formula; space group; system; functional; volume [Å³/atom]; lab value
monoclinic sodium manganese dioxide; P2/c, No. 13; under uniaxial strain of -1.5% in the [001] direction; PBEsol; 10.5; unstrained NaMnO2 (C2/m): volume = 10.70 Å³/atom (diffraction)
cubic molybdenum trichloride; Pm-3m, No. 221; -; BEEF-vdW; 28.1; MoCl3 (C2/c): volume = 22.32 Å³/atom (diffraction)
TlMgBiI6; P312; -; ωB97X; 44.7; -
rhombohedral BaOsF6; R-3m, No. 166; at a pressure of 2.5 GPa; r2SCAN; 14.2; -
TaRuGe; P-6m2; -; PBEsol; 15.1; -
hexagonal La3Co2NiSn3; P-62m, No. 189; -; MACE-MPA-0 (machine-learned potential); 21.8; -
tetragonal LaGaH4F2; I4/mmm, No. 139; -; SevenNet-0 (machine-learned potential); 17.5; -
tetragonal Zr2Ta3NbN2; P4mm, No. 99; +1.6% equibiaxial strain in (001); PET-OMat-S (machine-learned potential); 15.8; -
monoclinic Ga3BN3P; Cm, No. 8; at a pressure of 9 GPa; PBEsol; 11.1; -
rhombohedral InGaN2; R-3m, No. 166; -; SevenNet-0 (machine-learned potential); 11.6; -
orthorhombic Ba3NiRu2Ir3As6; F222, No. 22; +1.2% equibiaxial strain in (100); r2SCAN; 21.7; -
triclinic C6H11NO5; P1, No. 1; -; rVV10; 8.1; volume = 8.15 Å³/atom (150 K, diffraction)
trigonal Ge5SnS5Se; P3m1, No. 156; at a pressure of 3 GPa; LDA; 19.1; -
pre-perovskite lead titanate; -; at a pressure of 5 GPa; PBEsol; 13.5; PbTiO3 (I4/m) at ambient pressure: volume = 14.65 Å³/atom (293 K, diffraction)
monoclinic LiNb13O33; C2/m, No. 12; -; r2SCAN+D3(BJ); 14.0; -
monoclinic Au2AgPd7Sn2; Cm, No. 8; -; PBEsol; 16.0; -
monoclinic Ag2HgSiSeTe3; Cm, No. 8; -; PBEsol; 29.1; -
AgAlSiTe4; I-4; +2.4% uniaxial strain along [001]; SCAN+rVV10; 30.3; -
triclinic C6H2Ga2Cl2O4; P-1, No. 2; under uniaxial strain of +1.6% in the [100] direction; HSE06+D3; 13.4; -
trigonal Ti3PO2; P-3m1, No. 164; -; HISS; 11.2; -
PbGeAs2; I-42d; at 2 GPa; PBEsol; 24.1; -
monoclinic PbSnBeSe3; P2_1/m, No. 11; -; HSE06; 27.8; -
rhombohedral LiCa2AgCl6; R3, No. 146; -; vdW-DF; 26.5; -
monoclinic C2H12Ga2N2; P2_1/c, No. 14; at a pressure of 1 GPa; r2SCAN+D3(BJ); 8.7; -
La9Co2NiBi3; P-3m1; +1.2% uniaxial strain along [1-100]; PET-MAD-S 1.6 (machine-learned potential); 30.4; -
rhombohedral Ga4Al3As7; R3, No. 146; at a pressure of 4 GPa; PBEsol; 21.7; -
paraelectric thiourea (CH4N2S); -; at a pressure of 2 GPa; r2SCAN+D4; 9.4; CH4N2S (Pnma) at ambient pressure: volume = 11.27 Å³/atom (diffraction)
InAl3As4; Amm2; -; HSE06; 24.1; -
NbAl6; C2/m; +1.6% uniaxial strain along [001]; r2SCAN; 16.5; -
orthorhombic HfPt6Ag; Cmmm, No. 65; chemically ordered, P4/mmm; PBEsol; 15.5; -
monoclinic Au2ClF3; C2, No. 5; C2 configuration, 50% heteroatomic pairs; rVV10; 17.8; -
monoclinic Sr3Mg2P4; C2/m, No. 12; +1% equibiaxial strain in (100); vdW-DF2; 26.2; -